Computed values

crystal  symmetry  case  functional  remark  computed E_gap [eV]  experiment
Li2WO6Te  P21/c  on the r2SCAN structure  CAM-B3LYP  -  7.97  -
Ti3O5(OH)2  C2/m  -  HSE06+D3  -  4.90  Ti3O5(OH)2 (layered trititanate, C2/m): band gap = 3.65 eV (nanostructure, UV-vis diffuse reflectance)
VAgRb2S4  Fddd  on the r2SCAN+rVV10 structure  r2SCAN0  -  3.25  -
rhombohedral Sb2Te3  R-3m  -  r2SCAN+rVV10  -  0.29  band gap = 0.3 eV (tetradymite, 298 K)
tetragonal strontium molybdate(VI)  -  on the r2SCAN structure  PBE0  -  6.02  -
tetraindium tritelluride  Pnnm  on the r2SCAN+rVV10 structure  evGW0  -  0.60  band gap = 0.48 eV (In4Se3 type, orthorhombic, direct)
trizinc diarsenide  P42/nmc  on the r2SCAN structure  G0W0 from r2SCAN, plus r2SCAN's shift by spin-orbit coupling  -  0.49  Zn3As2 (phase not stated): band gap = 0.9 eV
ThOSe  P4/nmm  on the r2SCAN structure  CAM-B3LYP  -  4.41  band gap = 1.65 eV (single crystal, single-crystal optical absorption)
Ba3Ho2P4S16  Pbcn  on the r2SCAN structure  G0W0 from HSE06  4f levels left out  4.36  -
α-bismuth iron oxide  -  -  rVV10  -  0.90  -
Pr2Te4O11  C2/c  on the r2SCAN structure  G0W0 from PBE  4f levels left out  5.12  -
β-UO3  P21  -  r2SCAN, corrected for spin-orbit coupling  -  1.35  band gap = 2.17 eV (experimental value quoted from Idriss)